Simulation summary

Q: What does optB88-vdW give for Ga2NSb (space group P-4m2)?
A: The theoretical E_gap is 0.00 eV.

Task: estimate the r2SCAN0 result for Pb₃Zr₂TiO₉ (space group Amm2) (remark: doubtful: the step to a band edge, which was taken from another method's bands, may not hold here).
Answer: theoretical E_gap 4.90 eV

Q: What does revTPSS give for InGa₂Al₂P₅ (space group Imm2) (-3.6% biaxial strain parallel to (010))?
A: The theoretical E_gap is 0.73 eV.

Q: What does HSE06@PBE give for SnSSe (space group Cm) (+2% [010] uniaxial strain)?
A: The theoretical E_gap is 1.26 eV.
Measurements on SnSSe (alloy, P-3m1) find a band gap of 1.59 eV (nanostructure, diffuse reflectance).

Q: What does r2SCAN+rVV10 give for ordered In₀.₂₅Ga₀.₇₅Se (space group P3m1) (-1% biaxial strain parallel to (0001))?
A: The theoretical E_gap is 1.36 eV.

Q: What does GW (G0W0 from PBEsol) give for ordered Zr₀.₅Hf₀.₅S₂ (space group P-4m2)?
A: The theoretical E_gap is 1.34 eV.

Q: What does GW (G0W0 from PBE) give for HfSiO₄ (space group Cmmm)?
A: The theoretical E_gap is 3.69 eV.
When HfSiO4 (amorphous) is measured, the band gap is 6.0 eV.

Task: estimate the HSE06@PBE result for ordered Mg₀.₅Zn₀.₅O (space group R3m) (+1% biaxial strain parallel to (0001)).
Answer: theoretical E_gap 3.31 eV
Measurements on Mg0.5Zn0.5O (alloy) find a band gap of 4.5 eV (film).

Q: What does revTPSS give for In₂GaPSb₂ (space group I-4m2) (+1% [001] uniaxial strain)?
A: The theoretical E_gap is 0.00 eV.

Task: estimate the GGA-PBEsol result for RuCu (space group Pm-3m) (at the lattice parameters of NiCu).
Answer: theoretical E_gap 0.00 eV

Q: What does GGA-PBE give for Mg₃MnZn₂O₆ (space group P3m1) (P3m1 site ordering, fraction of unlike pairs = 25%) (remark: not the ground state)?
A: The theoretical E_gap is 0.00 eV.

Task: estimate the GLLB-SC result for BaPb₂S₃ (space group P-3m1).
Answer: theoretical E_gap 2.31 eV